Calculated properties

NaHTe (space group No. 11) was studied in DFT (PBEsol), where its calculated density equals 3.640 g/cm3, its average nearest-neighbor distance equals 2.038 Å, its a-axis length equals 4.411 Å, its unit cell dimension b equals 4.874 Å, its unit-cell edge length c equals 6.607 Å and its lattice parameter β (conventional cell) equals 103.1 degrees.
AuCu$_5$Sn$_2$ (space group No. 25) was studied in mBEEF, where its electronic DOS in a window of about ±0.2 eV centered on the Fermi energy equals 0.255 states/eV per atom.
SrP (space group No. 12) was studied in HSE06 hybrid DFT (remark: doubtful: it includes the strain energy of another functional's geometry), where its ΔH$_f$ equals -0.91 eV per atom.
Sn$_2$Pb$_2$GeSTe$_4$ (space group No. 44) (under biaxial strain of +1% in the (001) plane) was studied in DFT (PBEsol), where its theoretical E$_g$ equals 0.44 eV.
Experimentally, unstrained ZnTe (P63mc) has a volume of 27.59 Å³/atom (diffraction). Within HSE06 hybrid DFT, wurtzite zinc telluride (space group No. 186) (under biaxial strain of -2.4% in the (10-10) plane) is found to have a cell volume per atom of 28.2 Å³/atom.
Within MACE-MPA-0 (machine-learned potential), Co$_4$Pt$_5$Cu (space group No. 123) (remark: without LO-TO splitting) is found to have a highest Γ-point phonon frequency of 225 cm⁻¹.
Cs$_2$KPb$_2$Cl$_8$ (space group No. 2) was studied in AM05 (remark: doubtful: the average over energy may be far from the value at the Fermi level itself, and can even change the other way), where its electronic DOS in a window of about ±0.4 eV centered on the Fermi energy equals 0.321 states/eV per atom.
ZnAlAsSe (space group R3m) was studied in HSE06 hybrid DFT, where its theoretical lowest direct band-gap energy E$_{dir}$ equals 2.444 eV.
Within r2SCAN+D3(BJ), Cu$_4$ZnCdSi$_2$S$_4$Se$_4$ (space group No. 1) (+1% [010] uniaxial strain) is found to have a theoretical lowest direct band-gap energy E$_{dir}$ of 1.133 eV.
Mg$_3$Pd$_4$Pb$_2$ (space group No. 164) was studied in r2SCAN meta-GGA, where its ΔH$_f$ equals -0.46 eV per atom.
Within DFT (PBEsol), CaCuO$_2$ (space group No. 65) is found to have a cell volume per atom of 11.5 Å³/atom.
Within r2SCAN meta-GGA, WMoIrCu (space group No. 25) is found to have a ΔH$_f$ of -0.02 eV per atom.
WVSSe$_2$Te (space group No. 156) was studied in DFT-LDA, where its electronic DOS in a window of about ±0.4 eV centered on the Fermi energy equals 0.452 states/eV per atom, its spin polarization around the Fermi energy equals -7.83 % and its maximum atom-resolved spin moment equals 0.688 μB.
Within DFT-LDA, Hf5Mn4Co (space group P4/mmm) is found to have a net magnetic moment μ of 0.17 Bohr magnetons per atom.
In experiments on SnF2 (P212121), the volume is 18.11 Å³/atom (diffraction). Within HSE06 hybrid DFT, tin difluoride (space group No. 129) is found to have a cell volume per atom of 15.1 Å³/atom.
Within HSE06 hybrid DFT, Sc$_5$Sb$_4$Te (space group No. 87) is found to have an electronic DOS in a window of about ±0.2 eV centered on the Fermi energy of 0.212 states/eV per atom.
In the lab, CuAl0.5Ga0.5O2 (alloy, R-3m) shows a band gap of 2.84 eV (optical absorption). Within HSE06 hybrid DFT, Cu2AlGaO4 (space group R-3m) is found to have a theoretical E$_g$ of 2.86 eV.
AgAuZnSiTe$_4$ (space group No. 82) was studied in DFT (PBEsol), where its ΔH$_f$ equals -0.08 eV per atom.
Within PET-OMat-S (machine-learned potential), NiCuAl$_4$ (space group No. 156) is found to have a cell volume per atom of 14.2 Å³/atom.
A 2D sheet of ordered AlTe$_{0.5}$Se$_{0.5}$ was studied in HSEsol, where its theoretical lowest direct band-gap energy E$_{dir}$ equals 2.745 eV.
Within rev-vdW-DF2, sudovikovite (platinum(IV) selenide) is found to have an electronic DOS in a window of about ±0.2 eV centered on the Fermi energy of 0.280 states/eV per atom and an average v$_F$ of 4.246 10⁵ m/s.
Within PBEsol+SOC, TaIr$_2$In (space group No. 123) (at the lattice parameters of TaCo$_2$In) is found to have a theoretical E$_g$ of 0.00 eV.
Within r2SCAN meta-GGA, ZrMoNi$_2$Ge$_4$ (space group No. 99) is found to have an electronic DOS in a window of about ±0.2 eV centered on the Fermi energy of 0.500 states/eV per atom, a spin polarization around the Fermi energy of -35.85 % and a maximum atom-resolved spin moment of 0.347 μB.
Within r2SCAN meta-GGA, MoAu$_3$ (space group No. 166) is found to have a cell volume per atom of 16.9 Å³/atom.
Within r2SCAN meta-GGA, RuPd$_3$Ge$_4$ (space group No. 6) (under biaxial strain of +3% in the (001) plane) is found to have a maximum first-shell Ru–neighbour separation r$_{max}$ of 2.579 Å and a strain perpendicular to the (001) plane of -2.865 %.
Mn3Fe3Co2Pt2 (space group P4mm) was studied in PET-OMat-S (machine-learned potential), where its cell volume per atom equals 12.7 Å³/atom.
Within r2SCAN meta-GGA, CsRbCu2H4 (space group F-43m) is found to have a ΔH$_f$ of -0.13 eV per atom.
Within rev-vdW-DF2, In$_2$Ga$_2$SSe$_3$ (space group No. 6) (under biaxial strain of -2.4% in the (001) plane) is found to have a hole effective mass (harmonic mean over directions) of 0.254 m_0, a total energy per atom referenced to zero strain of 9.083 meV per atom and a mean in-plane stress σ$_∥$ (positive = tensile) of -2.304 GPa.
ZrNbSi$_2$Bi$_2$ (space group No. 99) (+1.2% [001] uniaxial strain) was studied in r2SCAN meta-GGA (remark: doubtful), where its electronic DOS in a window of about ±0.2 eV centered on the Fermi energy equals 0.296 states/eV per atom.
Experimentally, unstrained ZrSi (Cmcm) has a volume of 17.49 Å³/atom (diffraction). Within r2SCAN+D3(BJ), beta-ZrSi (space group Cmcm) (-3% uniaxial strain along [001]) is found to have a cell volume per atom of 17.1 Å³/atom.
Within r2SCAN meta-GGA, ordered Ta$_{0.5}$Nb$_{0.5}$N (space group No. 44) is found to have an a-axis length of 2.946 Å, a unit cell dimension b of 5.766 Å, a unit-cell edge length c of 5.103 Å, a calculated density of 11.56 g/cm3, an average nearest-neighbor distance of 2.227 Å and a distance from nitrogen to the closest atom in its first coordination shell of 2.227 Å.
Within PET-OMat-S (machine-learned potential), Nb$_6$Mg$_3$Ag (space group No. 38) (remark: without LO-TO splitting) is found to have a highest Γ-point phonon frequency of 279 cm⁻¹.